DFT results

PBE0@PBE predicts that tetragonal Bi2ClLaO4 (P4/mmm) (+2.25% shear strain between [110] and [001]) has a theoretical bandgap energy of 2.93 eV. In experiments on unstrained Bi2ClLaO4 (P21/c), the band gap is 2.79 eV (powder, optical absorption edge).

MACE-MPA-0 (machine-learned potential) gives NaLiAl2O4 (C2221) a bulk modulus K of 82 GPa.

PBEsol predicts that tetragonal C2Mg2MnNi4Rh (I4/mmm) (remark: not the ground state) has a volume of 11.2 Å³/atom.

PET-OMAD-S (machine-learned potential) gives rhombohedral AlN4Sc2Y (R3m) a ΔHf of -1.75 eV atom⁻¹.

PBE gives a two-dimensional structure of Bi2SeTe2 a lattice constant a of 4.350 Å, an average nearest-neighbor distance of 3.045 Å and a thickness excluding van der Waals radii of 7.437 Å.

r2SCAN predicts that tetragonal CLuNi2P2 (I4/mmm) has a DOS within ~0.2 eV of EF of 0.492 states/eV per atom.

PET-OMat-S+D3(BJ) (machine-learned potential) gives trigonal GaInTe2 (P-3m1) a ΔHf of -0.28 eV atom⁻¹.

PET-OMAD-S (machine-learned potential) predicts that Hg2SSe (Cm) (+1.2% biaxial strain in the (001) plane) has a strain energy per atom of 1.479 meV per atom and a ⟨σ∥⟩ (tension positive) of 0.710 GPa.